Compound; Space group; System; Functional; Volume [Å³/atom]; experiment
BeGa2Se4; I-4; -; rev-vdW-DF2; 22; -
TiCoP; P-62m; -; r²SCAN; 12; -
Rb2CuFeCl6; Fm-3m; -; r²SCAN+rVV10; 23; -
Bi2CdTiO6; R3; -; r²SCAN; 14; -
ThZrCl8; I-4m2; -; r²SCAN+rVV10; 25; -
Cs2HgPtF6; I4/mmm; -; r²SCAN+rVV10; 19; -
TiGa3; Pm-3m; -; r²SCAN; 15; TiGa3 (I4/mmm): volume = 15.75 Å³/atom (diffraction)
Nb2SiTe4; P2_1/c; -; r²SCAN; 27; -
MgNi2O5; P-1; -; r²SCAN+U; 10; -
LiSrSb; P6_3/mmc; -; r²SCAN; 28; LiSrSb (Pnma): volume = 27.29 Å³/atom (diffraction)
Pr2InSb4; P-4m2; -; PBEsol; 29; -
TlHgCl3; Pnma; -; r²SCAN+rVV10; 27; -
SrBiO2Cl; Cmcm; -; r²SCAN+rVV10; 20; -
Cs2CoMnO4; I-4; -; r²SCAN+rVV10; 18; -
PdF2; P-1; -; r²SCAN; 15; PdF2 (P42/mnm): volume = 13.64 Å³/atom (diffraction)
Li4CuNBr2; Immm; -; r²SCAN; 17; -
K2Tl2Al3F13; P2_1/m; -; r²SCAN+rVV10; 15; -
TiTcO4; P2/c; -; r²SCAN+U; 11; -
FeB2O4; C2; -; r²SCAN+U; 9; -
MgPt; P2_13; -; r²SCAN; 16; -
TiMnSnSb; P3m1; -; r²SCAN+rVV10; 21; -
SrZn2P2; P-3m1; -; LAK; 21; -
Cu2MnTe2; R-3m; -; r²SCAN+rVV10; 23; -
RbLu2ScO5; R3m; -; r²SCAN+rVV10; 14; -
Nb3Co2Ni4Ga3; P-3m1; non-spin-polarized; PBE; 13; -
SrSnF6; R-3; -; r²SCAN; 20; -
Mg4CdS5; C2/m; -; HSEsol; 18; -
Cs2NiO3; Immm; -; r²SCAN; 21; -
CsCuO; Cmcm; -; HSE06; 27; volume = 25.60 Å³/atom (diffraction)
CsAgPoTe; P4/nmm; -; r²SCAN+rVV10; 37; -
Ti6In2N; P-3m1; -; r²SCAN; 16; -
(PH3S)(PH3Se); P-1; -; r²SCAN+rVV10; 15; -